First-principles data

rev-vdW-DF2 gives SO₂ in #41 (P = 2 GPa) a computed band gap of 2.18 eV.

PET-OMAD-S+D3(BJ) (machine-learned potential) predicts that In2Ga3As2Sb3 in R3m (+0.8% biaxial strain in the (0001) plane) has an energy relative to the unstrained cell of 1.151 meV/atom and a mean in-plane stress, positive in tension of 0.826 GPa.

r2SCAN gives HfSnS₂Te₂ in #74 (+2.4% biaxial strain parallel to (001)) a volume of 28.7 Å³ per atom.

r2SCAN gives IrPtPdSi₃ in #99 (P = 20 GPa) a density of states within about 0.2 eV of the Fermi level of 0.495 states/eV per atom.

SCAN predicts that LaRe₂B₂ in #139 has a computed band gap of 0.00 eV.

LDA gives CeIrGe₃ in #107 a density of states within about 0.2 eV of the Fermi level of 2.065 states/eV per atom, a spin polarisation near the Fermi level of 57.48 % and a largest spin moment on one atom of 0.369 μB. Measurements on it find an ordered moment of 0.62 μB (for Ce, 1.5 K, powder neutron diffraction).

vdW-DF2 gives CsNpAgS3 in Cmcm a net magnetic moment of 0.50 μB per atom.

r2SCAN predicts that Co₂Se₃ in #11 (-0.5% uniaxial strain parallel to [001]) has a longest distance from Co to its first shell of neighbours of 2.777 Å.

r2SCAN predicts that RuPt₂AgCu₄ in #166 (+1% biaxial strain parallel to (112̄0)) has a net magnetic moment of 0.29 μB per atom.

r2SCAN+rVV10 gives PtTe₂O₈ in #12 a density of 6.137 g/cm³, a mean distance to the nearest neighbour of 1.857 Å, a lattice constant a of 10.13 Å, a lattice constant c of 5.072 Å, a β of the conventional cell of 105.0 ° and a mean distance from the Te site to its 4 nearest neighbours of 1.859 Å.

OFR2 predicts that In2HfBr2I4 in C2/m has a computed smallest direct gap of 2.236 eV.

HSE06 predicts that Mg₃Zn₃Se₅Te in #156 (remark: doubtful: it includes the strain energy of another functional's geometry) has a formation energy of -1.08 eV per atom.

PBEsol predicts that Ag₃AsO₄ in #218 (P = 2 GPa) has a density of states within about 0.4 eV of the Fermi level of 0.314 states/eV per atom.

PBEsol predicts that In₃AlN₃As in #6 (+1.2% biaxial strain parallel to (100)) has an energy relative to the unstrained cell of 3.082 meV/atom and a mean in-plane stress, positive in tension of 2.529 GPa.

PET-OMAD-S (machine-learned potential) gives WZnAl₂ in #139 a formation energy of -0.11 eV per atom.

HISS gives C₉H₁₀P₂ in #4 (remark: doubtful) a mean electron effective mass of 4.09 electron masses.

r2SCAN predicts that Hg₂Cd₃Se₃Te₂ in #160 has a volume of 31.6 Å³ per atom.

PBEsol predicts that ScAgHfS₄ in #74 (uniaxially strained by -3% along [010], zero transverse strain) has a computed band gap of 0.44 eV.

PBEsol gives HfZrO₂Se₂ in #25 (P = 2 GPa) a computed band gap of 0.67 eV.

r2SCAN predicts that Ti₃W₃Al₂C₄ in #156 (-0.8% uniaxial strain parallel to [0001]) has a lattice constant a of 3.013 Å, a lattice constant c of 18.56 Å, a density of 9.074 g/cm³, a mean distance to the nearest neighbour of 2.224 Å, a shortest distance from W to its first shell of neighbours of 2.105 Å and a longest distance from W to its first shell of neighbours of 2.125 Å.

SOGGA predicts that Y₂Mn₂Ga₂B in #12 (+1% biaxial strain parallel to (100)) has a density of states within about 0.2 eV of the Fermi level of 0.653 states/eV per atom.

GW (G0W0@PBEsol) predicts that NiAs-type NbS (+3% uniaxial strain parallel to [11̄00]) has a computed band gap of 0.00 eV.

MACE-MPA-0 (machine-learned potential) gives PbNi2Cl6 in P-31m a formation energy of -0.87 eV per atom.

vdW-DF-cx gives Tl2SnF2Cl4 in C2/m a mean electron effective mass of 0.83 electron masses.